First-principles data

LiAuSe [P6$_3$/mmc] | PBEsol | a-axis lattice constant 4.354 Å | c-axis lattice parameter 7.109 Å | mass density 8.050 g/cc | average nearest-neighbor distance ⟨d$_{NN}$⟩ 2.702 Å
Nb$_4$BCS$_2$ [P$\bar{3}$m1] | PBEsol | a-axis lattice constant 3.298 Å | c-axis lattice parameter 11.50 Å | mass density 7.028 g/cc | average nearest-neighbor distance ⟨d$_{NN}$⟩ 2.305 Å
Sn$_2$HgSeTe$_2$ [P$\bar{3}$m1], -1.5% biaxial strain in the (0001) plane | PBE | a-axis lattice constant 4.354 Å | c-axis lattice parameter 10.78 Å | mass density 7.243 g/cc | average nearest-neighbor distance ⟨d$_{NN}$⟩ 3.074 Å | shortest center-to-vertex distance in the Hg coordination polyhedron 3.111 Å | maximum first-shell Hg–neighbour separation r$_{max}$ 3.111 Å
Lu$_3$Fe$_6$Ni$_2$Tl [P6$_3$/mmc] | PBE | a-axis lattice constant 5.015 Å | c-axis lattice parameter 17.33 Å
Co$_3$NiSi$_8$ [R$\bar{3}$m] | PBE | a-axis lattice constant 3.794 Å | c-axis lattice parameter 37.26 Å | mass density 4.936 g/cc | average nearest-neighbor distance ⟨d$_{NN}$⟩ 2.303 Å | shortest center-to-vertex distance in the Co coordination polyhedron 2.280 Å | maximum first-shell Co–neighbour separation r$_{max}$ 2.338 Å
MgCr$_2$O$_4$ [I4$_1$/amd] | PBE+U | a-axis lattice constant 6.005 Å | c-axis lattice parameter 8.424 Å; vs experimental value: a = 5.896, c = 8.321 Å (10 K, high-resolution neutron powder diffraction)
ZrS$_2$, atomically thin sheet | LDA | a-axis lattice constant 3.601 Å | average nearest-neighbor distance ⟨d$_{NN}$⟩ 2.528 Å | thickness t measured between outermost atomic centres 2.878 Å
Sr$_6$Cr$_2$Rh$_3$O$_{15}$ [R32] | PBE+U | a-axis lattice constant 9.798 Å | c-axis lattice parameter 13.12 Å